Simulation summary

Q: What does DFT (PBEsol) give for Nb₆IrCo in I4/mmm, no. 139?
A: The ΔHf is -0.14 eV per atom.

Task: estimate the AM05 result for LaVSe₄ in I4₁/a, no. 88.
Answer: calculated Eg^dir 0.342 eV

Q: What does hybrid DFT (HSE06) give for ZnCd3SeTe3 in Amm2?
A: The calculated density is 5.600 g/cm³, the mean NN distance is 2.667 Å, the unit-cell parameter a is 4.484 Å, the unit-cell parameter b is 8.986 Å, the length of lattice vector c is 12.72 Å and the mean distance d_avg of the 4 nearest atoms from the Zn site is 2.670 Å.

Task: estimate the evGW@r2SCAN result for MgC2 in P42/mnm (+0.75% biaxial strain in the (110) plane).
Answer: calculated Eg^dir 5.653 eV

Task: estimate the r2SCAN+rVV10 result for TiMnS₈ in P422, no. 89.
Answer: average DOS within approximately ±0.2 eV of the Fermi level 0.242 states/eV per atom

Q: What does DFT (PBEsol) give for monoclinic InNbO₄ (under uniaxial strain of +1% in the [010] direction)?
A: The median of the energy distribution of optical transitions is 6.553 eV, the strain-induced change in total energy is 0.493 meV per atom and the stress along the uniaxial loading direction (positive for tension) is 1.480 GPa.

Task: estimate the DFT (r2SCAN) result for Ti₂SiGe in Pmmm, no. 47.
Answer: unit-cell parameter a 3.649 Å, unit-cell parameter b 3.766 Å, length of lattice vector c 4.448 Å, calculated density 5.336 g/cm³ and mean NN distance 2.622 Å

Q: What does DFT (r2SCAN) give for SrAu2B2 in Fddd?
A: The ΔHf is 0.06 eV per atom.

Task: estimate the PET-OMat-S (machine-learned potential) result for Ir₃NiCu₂ in P4mm, no. 99.
Answer: softest optical mode frequency at q = 0 (negative if unstable) 69.38 cm^-1

Q: What does DFT-LDA give for GaAlSe₂ in P6̄m2, no. 187?
A: The ΔHf is -0.62 eV per atom.

Task: estimate the DFT (PBEsol) result for Co₂NiGa in P4/mmm, no. 123.
Answer: ΔHf -0.15 eV per atom

Q: What does DFT (r2SCAN) give for NaZnAs in P6₃/mmc, no. 194?
A: The volume per atom is 21.5 Å³/atom.

Q: What does MACE-MPA-0 (machine-learned potential) give for La₂Lu₂In₂O in I4/mmm, no. 139?
A: The volume per atom is 26.2 Å³/atom.

Q: What does DFT (PBEsol) give for CsInAs in C2/m, no. 12 (remark: doubtful)?
A: The average high-frequency dielectric constant is 9.903 and the orientationally averaged refractive index in the long-wavelength limit is 3.147.

Task: estimate the hybrid DFT (HSE06) result for Ti₃Ni₃PtSb₄ in Cm, no. 8 (using the Ti₃Ni₃PtBi₄ cell parameters).
Answer: calculated Eg^dir 1.150 eV

Q: What does DFT (r2SCAN) give for Cu₄Zn₂SiGeSe₆Te₂ in Pm, no. 6 (under +1.8% shear between [010] and [100])?
A: The strain-induced change in total energy is 0.771 meV per atom and the shear component of the stress tensor is 0.609 GPa.

Task: estimate the HSE03 result for FeAu2In in Pmmm (+3% uniaxial strain along [100], other dimensions held).
Answer: average DOS within approximately ±0.4 eV of the Fermi level 0.340 states/eV per atom, largest single-site spin moment (m_max) 3.374 Bohr magnetons, strain-induced change in total energy 6.966 meV per atom and stress along the uniaxial loading direction (positive for tension) 3.636 GPa

Task: estimate the r2SCAN+D3(BJ) result for C₁₀H₆B₂F₄N₄ in C2/m, no. 12 (at 6 GPa).
Answer: volume per atom 8.4 Å³/atom
Experiment gives C10H6B2F4N4 (C2/m) at ambient pressure a volume of 10.73 Å³/atom (150 K, diffraction).

Q: What does PET-OMat-S (machine-learned potential) give for Co₅Mn₃ in Pmm2, no. 25?
A: The G_VRH is 115.1 GPa, the Young's modulus (Voigt–Reuss–Hill average) is 241.7 GPa, the Poisson's ratio νH in the Hill approximation is 0.050, the longitudinal wave velocity of the polycrystalline aggregate is 5.226 km s⁻¹, the speed of sound (shear waves, polycrystal) is 3.596 km s⁻¹ and the elastic Debye temperature θD is 528.6 K.

Task: estimate the PET-OMAD-S (machine-learned potential) result for NaLiInSbS₄ in P2/m, no. 10.
Answer: ΔHf -0.80 eV per atom

Task: estimate the PET-MAD-S 1.6 (machine-learned potential) result for Mg₈Pt₄Pd₂LiZn in P2/m, no. 10.
Answer: ΔHf -0.73 eV per atom

Task: estimate the rVV10 result for C17H15NO4 in P1 (+1% biaxial strain in the (001) plane).
Answer: calculated VBM–CBM gap 2.22 eV

Q: What does PET-MAD-S 1.6 (machine-learned potential) give for PbBrCl in Cmmm, no. 65?
A: The volume per atom is 36.1 Å³/atom.

Task: estimate the DFT (PBEsol) result for Sr₂CoWO₆ in Fm3̄m, no. 225.
Answer: net magnetization 0.30 μB per atom

Task: estimate the PBEsol+SOC result for MnPt3 in P4/mmm (remark: not the ground state).
Answer: average DOS within approximately ±0.2 eV of the Fermi level 1.079 states/eV per atom, largest single-site spin moment (m_max) 3.385 Bohr magnetons and largest orbital moment magnitude on any atom 0.067 Bohr magnetons
Experimentally, MnPt3 (Pm-3m) has an ordered moment of 3.72 μB (for Mn, Mn site, incompletely ordered alloy, polarized neutron diffraction).

Q: What does hybrid DFT (HSE06) give for Hf2Ta7C6 in P1?
A: The calculated VBM–CBM gap is 0.00 eV.

Task: estimate the PET-OMat-S (machine-learned potential) result for SrCaCu2Al6 in Amm2 (remark: without LO-TO splitting).
Answer: highest Γ-point phonon frequency 317 cm^-1

Q: What does SCAN+rVV10 give for InTlF₆ in P3, no. 143?
A: The calculated VBM–CBM gap is 3.05 eV.

Q: What does EAM (force field) give for β1-Cu3Al in Fm-3m (+1% uniaxial strain along [111])?
A: The strain-induced change in total energy is 0.748 meV per atom and the stress along the uniaxial loading direction (positive for tension) is 1.963 GPa.

Task: estimate the DFT (r2SCAN) result for HfSiO4 in I41/amd (-0.75% uniaxial strain along [110]) (remark: doubtful).
Answer: conduction-band effective mass 2.24 mₑ

Q: What does MACE-MPA-0 (machine-learned potential) give for URuSn₅ in P4/mmm, no. 123 (remark: without LO-TO splitting)?
A: The highest Γ-point phonon frequency is 164 cm^-1.

Q: What does r2SCAN+D3(BJ)-ATM give for La₆P₂SbAs₃ in Cm, no. 8 (remark: doubtful: it includes the strain energy of another functional's geometry)?
A: The ΔHf is -1.77 eV per atom.